First-principles data

| Formula | Symmetry | Case | Theory | Remark | Atomic volume [A^3/atom] | experiment |
|---|---|---|---|---|---|---|
| platinum monogermanide (PtGe) | P213 | - | PET-MAD-S 1.6 (machine-learned potential) | - | 16 | PtGe (Pnma): volume = 16.14 Å³/atom (diffraction) |
| Sr3Nb2TiO9 | P-3m1 | under uniaxial strain of -0.75% in the [0001] direction | MACE-MPA-0 (machine-learned potential) | - | 13 | - |
| tetragonal CaTiO3 | I4/mcm | - | CHGNet 0.3.0 (machine-learned potential) | - | 12 | volume = 11.76 Å³/atom (298 K, diffraction) |
| Sr2ZrTiO6 | P4mm | - | DFT-PBE | - | 13 | - |
| Mn3AlB | Pm-3m | P = 10 GPa | DFT-r2SCAN | doubtful | 12 | - |
| Ga2SeS | P-6m2 | P = 3 GPa | r2SCAN+rVV10 | - | 21 | - |
| CaSO4 | F-43m | - | PET-MAD-S 1.6 (machine-learned potential) | - | 25 | CaSO4 (Cmcm): volume = 12.73 Å³/atom (diffraction) |
| Ge6Si5C | P3m1 | - | GFN1-xTB (tight binding) | - | 21 | - |
| CdZnC4N4S4 | I-4 | -2.4% (001) biaxial strain | DFT-PBEsol | - | 20 | - |
| lithium indium telluride (LiInTe2) | R3m | - | DFT-PBE | - | 34 | - |
| MgGeCSe | R3m | - | MACE-MPA-0 (machine-learned potential) | - | 20 | - |
| RuCo3NiSi10 | Cm | under uniaxial strain of -1% in the [010] direction | DFT-r2SCAN | - | 13 | - |
| W3Mo5N8 | C2/m | under uniaxial strain of +1% in the [001] direction | PET-OMat-S (machine-learned potential) | - | 10 | - |
| LiPdCu | Imma | - | DFT-PBE | doubtful | 15 | - |
| Hf3Al3C5 | P63/mmc | +2% biaxial strain in the (10-10) plane | SevenNet-l3i5 (machine-learned potential) | - | 12 | - |
| InLi3O2 | R-3m | at 7.5 GPa | PET-OMat-S (machine-learned potential) | - | 14 | - |